| Compound | Space group | Case | Method | Remark | Result | experiment |
|---|---|---|---|---|---|---|
| Al2AsN | P4/mmm | - | DFT (r2SCAN) | - | mass per unit volume 4.390 g/cc; average nearest-neighbor distance ⟨dNN⟩ 2.357 angstrom; mean interatomic distance between nitrogen and its 6 nearest neighbouring atoms 2.382 angstrom; mean interatomic distance between arsenic and its 6 nearest neighbouring atoms 2.382 angstrom | - |
| ordered W0.5Mo0.5O3 | Pmn2_1, No. 31 | 2D form, 1 layer thick | r2SCAN+rVV10 | - | cleavage energy Ecl 0.4 J m⁻² | - |
| wurtzite cadmium sulfide | - | (11-20) facet, 8.3-Å-thick slab | DFT (LDA) | - | ionization potential 6.3 eV | CdS (P63mc): ionisation energy 7.26 eV (photoemission) |
| Pb4SSeTe2 | P2/m, No. 10 | - | DFT (PBEsol) | - | mass per unit volume 8.255 g/cc; average nearest-neighbor distance ⟨dNN⟩ 3.054 angstrom; mean interatomic distance between selenium and its 6 nearest neighbouring atoms 3.044 angstrom; mean interatomic distance between sulfur and its 6 nearest neighbouring atoms 3.000 angstrom | - |
| ordered ZnSe0.25Te0.75 | Amm2, No. 38 | neutral Te-on-Se antisite, supercell size: 32 atoms, reference: pure elements | DFT (PBEsol) | - | defect formation enthalpy ΔHf 0.4 eV | - |
| LaO4RbTi | I4mm, No. 107 | - | DFT (PBEsol) | - | lattice constant a 3.682 angstrom; c 16.74 angstrom | - |
| ordered Sc0.5Al0.5N | I4_1/amd, No. 141 | - | PET-MAD-S 1.6 (machine-learned potential) | - | volume per atom 10 A^3/atom | - |
| In3AlGa2Se6 | - | sheet | DFT (PBE) | doubtful | ionization potential 6.1 eV | - |
| Bi2GeTe4 | R3m, No. 160 | 2D form, number of layers: 2 | DFT (LDA) | doubtful | work function φ 4.5 eV | - |
| SeTeW | P-6m2, No. 187 | Nb incorporated on the W sublattice (next to 6 Te), substituted fraction x = 1/8 | optB88-vdW | - | calculated maximum gap around the Fermi energy 0.204 eV; calculated energy of the lowest unoccupied state relative to the highest occupied state 0.000 eV | - |
| AgMg2GaSe2S2 | Pmn21 | - | DFT (r2SCAN) | - | hole effective mass (harmonic mean over directions) 0.996 m0; energy of mixing ΔE_mix (reference states: AgMg2GaS4 and AgMg2GaSe4, both in space group Pmn21) 1.289 meV per atom | - |
| chromium tetraboride | Immm, No. 71 | (110) facet, 9.7-Å-thick slab | DFT (PBE) | doubtful | density of states N(E) averaged over approximately EF ± 0.2 eV 0.327 states/eV per atom | - |